Simulation summary

According to PET-OMAD-S (machine-learned potential), ordered Ba0.25Sr0.5Ca0.25Ir in #6 (1/1 SL) has a G_Hill of 23.86 GPa, a VRH-averaged elastic modulus E of 63.79 GPa, a highest Gamma-point phonon wavenumber of the calculated cell of 279.4 cm^-1, a Poisson's ratio (Voigt–Reuss–Hill average) of 0.337, a polycrystalline longitudinal elastic wave velocity v_l of 3.352 km/s and an aggregate shear-wave velocity V_S of 1.664 km/s.
At the HSE12 level, A15 V3Pt in #223 shows a DOS within ~0.4 eV of E_F of 0.676 states/eV per atom.
At the DFT (PBEsol) level, ZrNbGa in #129 shows a reflectance at 589 nm of 49.45 %, a n(589 nm) of 3.347, an absorption index k at 589 nm of 2.755, a n(193 nm) of 1.788 and an absorption index k at 193 nm of 1.931.
At the PET-OMat-S (machine-learned potential) level, Cu2SnSTe2 in #44 shows a G_Hill of 19.30 GPa, a VRH-averaged elastic modulus E of 51.42 GPa, a highest Gamma-point phonon wavenumber of the calculated cell of 258.8 cm^-1, a Poisson's ratio (Voigt–Reuss–Hill average) of 0.332, a polycrystalline longitudinal elastic wave velocity v_l of 3.697 km/s and an aggregate shear-wave velocity V_S of 1.853 km/s.
At the PBEsol+DMFT level, Sc2Os3Co in #166 shows a highest long-lived on-site d-electron moment in the paramagnetic (PM) phase of 0.383 μ_B, a maximum short-time (τ = 0) d-shell moment of 1.507 μ_B and a ratio of the quasiparticle effective mass to the band mass of 1.218.
According to v2-sregTM, Ir2Co2SiGe in P4mm (1 + 1 superlattice) (remark: doubtful: the cells may be in different spin or electronic states, so their differences needn't come from the stated change) has a net spin moment of 0.42 μB/atom.
At the DFT (PBEsol) level, Sc3AsS2 in #71 shows a ΔH_f of -1.81 eV per atom.
At the r2SCAN meta-GGA level, CoRuNiAl in #129 (1/1 SL) shows a computed band gap E_g of 0.00 eV.
At the PBEsol+DMFT level, Co2HfSiGe in #123 (2/2 SL) shows a highest long-lived on-site d-electron moment in the paramagnetic (PM) phase of 0.125 μ_B, a maximum short-time (τ = 0) d-shell moment of 1.364 μ_B and a ratio of the quasiparticle effective mass to the band mass of 1.263.
At the BEEF-vdW level, ordered In2Se0.5S0.5 in #166 (2/2 SL) (remark: doubtful: it includes the strain energy of another functional's geometry) shows a ΔH_f of -0.31 eV per atom.
At the DFT (PBEsol) level, ordered In0.5Ga0.5P0.5As0.25Sb0.25 in #81 (2/2 SL) shows a ΔH_f of -0.19 eV per atom.
At the DFT (PBEsol) level, La2FeIrPd2Sb4 in #99 (1/1 SL) shows a DOS within ~0.4 eV of E_F of 0.621 states/eV per atom.
According to DFT (PBEsol), Sr3Pb3Sn2O2 in R-3m (2 + 2 superlattice) has a computed band gap E_g of 0.00 eV.
According to DFT (PBEsol), CsAuSe2 in #127 has a hole effective mass m_h* harmonically averaged over directions of 0.947 m_0.
According to r2SCAN meta-GGA, Y2PdAl in #38 has an average volume per atom of 23.7 Å³ per atom.
According to PET-MAD-S 1.6 (machine-learned potential), Nb2Se3 in P21/m has an average volume per atom of 20.9 Å³ per atom. In the lab, it shows a volume of 20.02 Å³/atom (diffraction).
According to PET-OMat-S (machine-learned potential), WNi3 in #123 has a G_Hill of 83.36 GPa, a VRH-averaged elastic modulus E of 221.1 GPa, a C11 of 342.6 GPa, a C12 of 129.0 GPa, a C13 of 178.2 GPa and a C33 of 258.1 GPa.
According to DFT-LDA, YNi2Si2 in #129 (remark: doubtful: it includes the strain energy of another functional's geometry) has a ΔH_f of -0.88 eV per atom.
According to DFT (PBEsol), a free-standing 2D crystal of MnSeTe (bilayer, parallel stacking, Se over Te) has a DOS within ~0.2 eV of E_F of 0.561 states/eV per atom, a degree of spin polarisation around E_F of 20.88 % and a max. atomic spin moment m_s of 3.023 μ_B.
According to r2SCAN+D3(BJ), a free-standing 2D crystal of Te2Se (bilayer, parallel stacking, Te over Se) has a bilayer binding energy of 0.206 J/m².
According to r2SCAN meta-GGA, VSi2 in I4/mmm has an average volume per atom of 12.6 Å³ per atom. Measurements on VSi2 (P6422) find a volume of 12.82 Å³/atom (diffraction).
According to r2SCAN meta-GGA, TiVN2 in #166 (2/2 SL) has a DOS within ~0.4 eV of E_F of 0.608 states/eV per atom.
According to RPA@r2SCAN, HfRuSi in #187 has a ΔH_f of -0.64 eV per atom.
At the PBEsol+D3(BJ) level, a sheet of GaAlSeS (two layers, parallel, Se over S) (remark: doubtful) shows an EA of 3.65 eV.